Rb3K2AtO6 [C2/m] by r²SCAN + spin-orbit coupling → r2SCAN gap with the coupling 1.55 eV
Ba3In2MoO9 [Immm] by r²SCAN + spin-orbit coupling → r2SCAN gap with the coupling 2.02 eV
cubic titanium pyrophosphate [Pa-3] by r²SCAN + spin-orbit coupling → r2SCAN gap with the coupling 3.29 eV
Hg(ClO3)(OH) [Pbcm] by r²SCAN + spin-orbit coupling → r2SCAN gap with the coupling 3.22 eV
lanthanum oxyorthosilicate [C2/c] by r²SCAN + spin-orbit coupling → r2SCAN gap with the coupling 5.13 eV [expt.: La2SiO5 (P21/c): optical gap = 4.94 eV (undoped, indirect-allowed Tauc plot, diffuse reflectance)]
C7H13CoN12 [P-1] by r²SCAN + spin-orbit coupling → r2SCAN gap with the coupling 2.22 eV
CsBaNbS4 [P21/m] by r²SCAN + spin-orbit coupling → r2SCAN gap with the coupling 2.63 eV
Cs2CdSnCl6 [Fm-3m] by r²SCAN + spin-orbit coupling → r2SCAN gap with the coupling 2.08 eV
La(SeO3)F [P21/c] by r²SCAN + spin-orbit coupling → r2SCAN gap with the coupling 4.77 eV
C9H11AlO2S [P-1] by r²SCAN + spin-orbit coupling → r2SCAN gap with the coupling 4.00 eV
Ra2PbHfO6 [Fm-3m] by r²SCAN + spin-orbit coupling → r2SCAN gap with the coupling 2.51 eV
K2TlAlF6 [R-3] by r²SCAN + spin-orbit coupling → r2SCAN gap with the coupling 5.23 eV
RbKSiSe3 [C2/m] by r²SCAN + spin-orbit coupling → r2SCAN gap with the coupling 2.29 eV
C28H34N8O8S2 [P-1] by r²SCAN + spin-orbit coupling → r2SCAN gap with the coupling 2.23 eV
strontium hydroxide [Pnma] by r²SCAN + spin-orbit coupling → r2SCAN gap with the coupling 4.78 eV
Sc2OSe2 [C2/m] by r²SCAN + spin-orbit coupling → r2SCAN gap with the coupling 1.34 eV
C9H9NO2 [P-1] by r²SCAN + spin-orbit coupling → r2SCAN gap with the coupling 3.13 eV
K2PdP2S6 [Pnma] by r²SCAN + spin-orbit coupling → r2SCAN gap with the coupling 1.42 eV
hexagonal ZIS [P-3m1] by r²SCAN + spin-orbit coupling → r2SCAN gap with the coupling 0.54 eV [expt.: ZnIn2S4 (layered): band gap = 2.87 eV (300 K, E perpendicular to c, absorption)]
InSiSe3 [P-31m] by r²SCAN + spin-orbit coupling → r2SCAN gap with the coupling 1.27 eV
BaIn2Se4 [Fddd] by r²SCAN + spin-orbit coupling → r2SCAN gap with the coupling 2.14 eV [expt.: band gap = 2.62 eV (single crystal, 11 K, optical energy gap)]
Rb3ScTa2O8 [P-3m1] by r²SCAN + spin-orbit coupling → r2SCAN gap with the coupling 4.67 eV
RbNaAs2O6 [C2/c] by r²SCAN + spin-orbit coupling → r2SCAN gap with the coupling 3.77 eV
La3WO6(BO3) [P63] by r²SCAN + spin-orbit coupling → r2SCAN gap with the coupling 3.75 eV